First-principles data

r2SCAN gives rocksalt strontium sulfide (under 6 GPa pressure) a cell volume per atom of 25.2 Å3/atom. As measured, SrS (Fm-3m) at ambient pressure has a volume of 27.27 Å³/atom (diffraction).
PBE gives hexagonal FeTe (P63/mmc) a cell volume per atom of 18.6 Å3/atom. Experiment gives it a volume of 17.67 Å³/atom (diffraction).